DFT results

ordered In0.5Ga0.5S [P-6m2], [0001] axis strained uniaxially by -1.5% by SevenNet-l3i5+D3(BJ) (machine-learned potential) → E(ε) − E(0) 0.827 meV/atom, uniaxial stress σ (positive in tension) -0.757 GPa
NbCo [Pm-3m], [111] axis strained uniaxially by +0.5% by DFT (PBEsol) → DOS near EF (about ±0.4 eV) 1.144 states/eV per atom, largest atomic spin magnetic moment 1.127 Bohr magnetons, E(ε) − E(0) 0.113 meV/atom, uniaxial stress σ (positive in tension) 0.731 GPa
2H-TaS2 [P63/mmc] by PBE+D3(BJ) (remark: without LO-TO splitting) → maximum zone-center phonon frequency (no LO-TO splitting) 400 cm^-1; vs experimental value: highest zone-centre phonon 404 cm⁻¹ (2H, single crystal, 300 K, Raman spectroscopy)
TaGe [Fm-3m], in the unit cell of HfGe by DFT (PBE) → DOS near EF (about ±0.2 eV) 0.674 states/eV per atom, Hill-averaged shear modulus GH 46.89 GPa, VRH Young's modulus 120.6 GPa, elastic stiffness constant C11 224.9 GPa, elastic stiffness constant C12 28.78 GPa, elastic stiffness constant C44 27.19 GPa
ZrTiTaN3 [P3m1] by PET-OMat-S (machine-learned potential) → lowest zone-center optical phonon frequency (negative if imaginary) 111.3 cm^-1
zinc-blende InP, uniaxial [110] strain of -1.5%, laterally clamped by Vashishta (force field) → E(ε) − E(0) 2.119 meV/atom, uniaxial stress σ (positive in tension) -1.806 GPa
CSiO4 [Cmmm] by SevenNet-l3i5 (machine-learned potential) → ΔHf -1.22 eV per atom
TiWAl6 [C2/m], +3% uniaxial strain along [010] by PET-MAD-S 1.6 (machine-learned potential) → V/N 15.4 Å³ per atom
Cu3Mg [P-3m1], pressure: 2 GPa by EAM (force field) → V/N 14.6 Å³ per atom
In8N7P [Cm] by DFT (PBE) → ΔHf 0.14 eV per atom
ZrWO5 [Pm], -1% biaxial strain in the (001) plane by DFT (PBEsol) → V/N 13.5 Å³ per atom
ordered Na0.75Li0.25S [P3m1] by r²SCAN0 → calculated direct band gap 3.315 eV
Fe3TeO6 [R-3] by LAK (remark: not the ground state) → magnetic moment 1.20 μB per atom
hcp Zr, +3% biaxial strain parallel to (10-10), zero out-of-plane strain by DFT (PBEsol) → DOS near EF (about ±0.2 eV) 1.099 states/eV per atom, average vF 3.167 10⁵ m/s, E(ε) − E(0) 27.72 meV/atom, mean in-plane normal stress in the tension-positive convention 6.269 GPa
LiCuS [F-43m], pressure: 4 GPa by GW (G0W0 from PBE) → calculated direct band gap 1.673 eV
HoCo9Hg2 [P4/mbm] by DFT (PBE) → V/N 13.8 Å³ per atom